Ga₂MgEr₂ in P4/mbm was studied in r2SCAN meta-GGA, where its rigidity modulus equals 46 GPa and its Young's modulus E equals 113 GPa.
Within r2SCAN meta-GGA, ZrSc₈N₆ in C2/m is found to have a rigidity modulus of 103 GPa and a Young's modulus E of 250 GPa.
Within r2SCAN meta-GGA, Ti₂EuSb₂O in P4/mmm is found to have a rigidity modulus of 21 GPa and a Young's modulus E of 58 GPa.
Zr4MnCu in P4/mcc was studied in r2SCAN meta-GGA, where its rigidity modulus equals 11 GPa and its Young's modulus E equals 31 GPa.
CsSO2F in P21/m was studied in r2SCAN+rVV10, where its rigidity modulus equals 7 GPa and its Young's modulus E equals 18 GPa.
TlPbBi in Imm2 was studied in r2SCAN meta-GGA, where its rigidity modulus equals 10 GPa and its Young's modulus E equals 27 GPa.
ReSr₂LiN₄ in P2₁/m was studied in r2SCAN+rVV10, where its rigidity modulus equals 47 GPa and its Young's modulus E equals 120 GPa.
AlTi₃ in P6₃/mmc was studied in r2SCAN meta-GGA, where its rigidity modulus equals 65 GPa and its Young's modulus E equals 166 GPa. Experimentally, it has a shear modulus of 59 GPa and a Young's modulus of 145 GPa (α2).
Within r2SCAN meta-GGA, ordered CdTe₀.₂₅S₀.₇₅ in R3m is found to have a rigidity modulus of 16 GPa and a Young's modulus E of 44 GPa.
Within r2SCAN meta-GGA, Fe₆TiGe₆ in P6/mmm is found to have a rigidity modulus of 89 GPa and a Young's modulus E of 222 GPa.
AlTaO4 in C2/m was studied in r2SCAN meta-GGA, where its rigidity modulus equals 88 GPa and its Young's modulus E equals 229 GPa.
Within r2SCAN meta-GGA, Fe3Co3Si2 in R3m is found to have a rigidity modulus of 126 GPa and a Young's modulus E of 322 GPa.
Within r2SCAN meta-GGA, InS in Pnnm is found to have a rigidity modulus of 19 GPa and a Young's modulus E of 47 GPa.
Within r2SCAN meta-GGA, Ni₃MnGe₂ in P6₃/mmc is found to have a rigidity modulus of 57 GPa and a Young's modulus E of 152 GPa.
Within r2SCAN meta-GGA, ThY₃N₄ in Cmmm is found to have a rigidity modulus of 113 GPa and a Young's modulus E of 277 GPa.
InAu₂Sc in Fm3̄m was studied in r2SCAN meta-GGA, where its rigidity modulus equals 25 GPa and its Young's modulus E equals 71 GPa.